Calculated properties

formula & symmetry & system & method & result & lab value \\
\hline
YScRh2Te2 & P-4m2 & - & evGW@r²SCAN & computed smallest direct gap 0.595 eV & - \\
CsLi$_3$Ta$_4$S$_{12}$ & Im-3, cubic & - & TPSSh & computed smallest direct gap 0.592 eV; median energy of the optical transitions 1.659 eV & - \\
Nb$_3$TeBr$_7$ & P3m1, trigonal & in the Nb$_3$TeI$_7$ lattice & r²SCAN+D3(BJ) & computed smallest direct gap 0.883 eV & - \\
CsNa$_2$TaSe$_4$ & I-42m, tetragonal & in the CsNa$_2$VSe$_4$ lattice & DD-PBE0 & computed smallest direct gap 3.399 eV & - \\
BaSrPbF$_6$ & Imm2, orthorhombic & ε_[100] = +2%, uniaxial & DFT-HSE06 & computed smallest direct gap 6.775 eV; energy relative to the unstrained cell 1.387 meV/atom; uniaxial stress, positive in tension 1.371 GPa & - \\
NaGeBiTe$_3$ & P3m1, trigonal & ε_[0001] = +2%, uniaxial & DFT-HSE06 & computed smallest direct gap 1.603 eV; hole mass (harmonic mean over directions) 0.430 m_e; energy relative to the unstrained cell 1.385 meV/atom; uniaxial stress, positive in tension 0.744 GPa & - \\
Pb$_3$CdTe$_4$ & R-3m, rhombohedral & - & DFT-HSE06 & computed smallest direct gap 1.222 eV & - \\
Cd2Hg5S7 & R3m & - & mBJ & computed smallest direct gap 0.997 eV & - \\
ordered Ga$_{0.2}$Al$_{0.8}$As & I-4m2, tetragonal & +2% strain along [110], no Poisson relaxation & vdW-DF & computed smallest direct gap 1.583 eV & - \\
LiBa$_4$Bi$_3$O$_{12}$ & Im-3m, cubic & ε_[111] = +1%, uniaxial & DFT-HSE06 & computed smallest direct gap 2.041 eV; energy relative to the unstrained cell 0.662 meV/atom; uniaxial stress, positive in tension 1.488 GPa & - \\
Zn2SnO4 & I-42d & at 2.5 GPa & DD-r²SCANH & computed smallest direct gap 3.371 eV & - \\
C$_{14}$H$_{12}$O$_8$S$_4$ & P-1, triclinic & - & HSE06+D3(BJ) & computed smallest direct gap 1.612 eV; hole mass (harmonic mean over directions) 2.168 m_e & - \\
C$_{10}$H$_{12}$O$_8$ & P-1, triclinic & under an applied pressure of 3 GPa & MGGAC & computed smallest direct gap 3.529 eV & - \\
AgGaSe2 & P3m1 & - & SCAN & computed smallest direct gap 0.573 eV & AgGaSe2 (I-42d): band gap = 1.7 eV (optical absorption edge) \\
SnPb4Se5 & R-3m & -1.2% uniaxial strain along [1-100] & DFT-HSE06 & computed smallest direct gap 0.544 eV & - \\
SnGe3Se3Te & Pm & +3.38% shear strain between [010] and [100] & GW (G0W0@PBE) & computed smallest direct gap 0.970 eV & - \\